{"compound": "AlBr3", "space_group": "C2/m", "measured": "AlBr3 (P21/c): volume 33.86 Å³/atom (diffraction)", "method": "PBE+D3(BJ)", "volume [Å³/atom]": 27}
{"compound": "Ge7Si5", "space_group": "R3", "system": "neutral Si vacancy (site 5 of 5), 24-atom cell", "method": "r2SCAN meta-GGA", "mean outward shift of the defect site's first shell of neighbours [Å]": -0.184, "largest shift of a host atom [Å]": 0.349}
{"compound": "ε-TiO (10-10)", "system": "11.6 Å film", "method": "DFT (PBE)", "density of states within about 0.2 eV of the Fermi level [states/eV per atom]": 0.615}
{"compound": "MgAlB4 (100)", "space_group": "Immm", "system": "9.1 Å film", "method": "r²SCAN+D3(BJ)", "density of states within about 0.2 eV of the Fermi level [states/eV per atom]": 0.162}
{"compound": "Al3P2As", "space_group": "Imm2", "method": "DFT (PBEsol)", "lattice constant a [Å]": 3.923, "lattice constant b [Å]": 11.76, "lattice constant c [Å]": 5.540, "density [g/cm³]": 2.830, "mean distance to the nearest neighbour [Å]": 2.384, "shortest distance between two atoms [Å]": 2.372}
{"compound": "CsYCdSe3", "space_group": "Cmcm", "system": "neutral Cd vacancy, 36-atom cell", "method": "PW91", "remark": "doubtful: the moment doesn't fit the electron count, so bands are partly filled on this k-mesh", "net spin moment of the cell [μB]": 1.663, "largest spin moment on one atom [μB]": 0.177}
{"compound": "wurtzite InN (11-20)", "system": "3.6 Å film", "measured": "bulk InN (wurtzite, P63mc): band gap 0.69 eV (298 K)", "method": "HSEsol", "calculated smallest direct gap [eV]": 2.116}
{"compound": "anti-NiAs-type NbN", "method": "DFT (PBEsol)", "density of states within about 0.2 eV of the Fermi level [states/eV per atom]": 0.211, "mean Fermi velocity [10⁵ m/s]": 4.504}
{"compound": "Sc3BiSb4Se4Te8", "system": "sheet", "method": "HSE06 hybrid DFT", "remark": "doubtful: it includes the strain energy of another functional's geometry", "energy of mixing from BiSbSeTe2 and ScSbSeTe2 as such sheets [meV/atom]": -8.464}
{"compound": "Mg3SSe2 (10-10)", "space_group": "P-3m1", "system": "9.8 Å film", "method": "HSE06@PBE", "calculated smallest direct gap [eV]": 1.648}
{"compound": "chalcopyrite CuGaTe2", "space_group": "I-42d", "system": "Se substituting for Te, 1 in 16", "method": "PBEsol+D3(BJ)", "remark": "doubtful: it includes the strain energy of another functional's geometry", "substitution energy [eV]": -0.4}
{"compound": "KLaC2O6", "space_group": "Pmn21", "method": "PBE+D3(BJ)", "hole mass (harmonic mean over directions) [m_e]": 2.179}
{"compound": "Na3PaF8", "space_group": "I4/mmm", "system": "Ba substituting for Na (site 1 of 2), 1 in 6", "method": "DFT (PBEsol)", "net spin moment of the cell [μB]": 1, "largest spin moment on one atom [μB]": 0.445}
{"compound": "graphite (C)", "space_group": "P63/mmc", "system": "nanosheet, 4 layers", "measured": "C (graphite, P63/mmc): electron affinity 4.6 eV (approximate value)", "method": "DFT-LDA", "electron affinity [eV]": 4.7}
{"compound": "cubic ScN (110)", "system": "11.1 Å film", "method": "DFT (PBE)", "remark": "doubtful: it includes the strain energy of another functional's geometry", "surface energy [J/m2]": 2.7}
{"compound": "Sc3BSn", "space_group": "Pm-3m", "measured": "volume 19.10 Å³/atom (diffraction)", "method": "DFT (PBEsol)", "volume [Å³/atom]": 20}
{"compound": "CuPt-ordered Ga2PAs (11-20)", "system": "7.8 Å film", "measured": "bulk Ga2PAs (alloy, F-43m): band gap 2.0 eV (300 K)", "method": "DFT-LDA", "calculated band gap [eV]": 1.0}
{"compound": "InGa4AlP6", "space_group": "P3m1", "method": "PBE0@PBE", "calculated widest gap near the Fermi level [eV]": 2.373, "calculated gap between filled and empty levels [eV]": 2.373}
{"compound": "Zn4SSeTe2", "space_group": "Cm", "method": "SevenNet-l3i5 (machine-learned potential)", "remark": "without LO-TO splitting", "highest zone-center phonon frequency [cm-1]": 272}
{"compound": "ScInAlN3", "space_group": "P3m1", "method": "DFT (PBEsol)", "formation energy [eV/atom]": -1.0}
{"compound": "HfZr2N3", "space_group": "P21/m", "system": "(100) surface, 11.2 Å film", "method": "DFT (PBE)", "work function [eV]": 3.8}
{"compound": "zinc blende GaAs (110)", "system": "16.3 Å film", "measured": "electron affinity 4.07 eV (single crystal, (110) face, photoelectric threshold minus gap)", "method": "HSE06@PBE", "electron affinity [eV]": 3.9}
{"compound": "2H-CuInO2 (11-20)", "system": "6.6 Å film", "method": "PBE+D4", "calculated smallest direct gap [eV]": 0.241}
{"compound": "auricupride (AuCu3)", "system": "(111) facet, 12.9 Å film", "method": "r2SCAN meta-GGA", "work function [eV]": 4.9}
{"compound": "Hf3ZrS8", "space_group": "P2/m", "system": "nanosheet, 1 layer", "method": "rev-vdW-DF2", "cleavage energy [J/m2]": 0.4}
{"compound": "Y2Al3GaN6", "space_group": "P1", "method": "DFT (PBE)", "remark": "doubtful: it includes the strain energy of another functional's geometry", "energy of mixing from YAl2N3 and YGa2N3 in the Cmc21 structure [meV/atom]": 1.213}
{"compound": "Hf3ZrO8", "space_group": "I-42m", "system": "neutral native O interstitial, 24-atom cell", "method": "DFT (PBEsol)", "largest shift of a host atom [Å]": 0.646}
{"compound": "Cu", "space_group": "Fm-3m", "system": "(110) surface, 5.0 Å film", "method": "DFT (PBE)", "density of states within about 0.2 eV of the Fermi level [states/eV per atom]": 0.340}
{"compound": "In2SbAsSeTe5", "space_group": "Pm", "method": "PBE+D3(BJ)", "volume [Å³/atom]": 29}
{"compound": "ZrNb3", "space_group": "Cmmm", "method": "PET-OMAD-S (machine-learned potential)", "formation energy [eV/atom]": 0.1}
{"compound": "2H-SiC", "space_group": "P63mc", "system": "neutral interstitial Li, 36-atom cell, C-rich", "method": "MS2", "remark": "doubtful: it includes the strain energy of another functional's geometry", "formation energy [eV]": 3.5}
{"compound": "BaZn2Ga2", "space_group": "P4/nmm", "system": "(100) surface, 4.5 Å film", "method": "PET-OMat-S (machine-learned potential)", "surface energy [J/m2]": 0.6}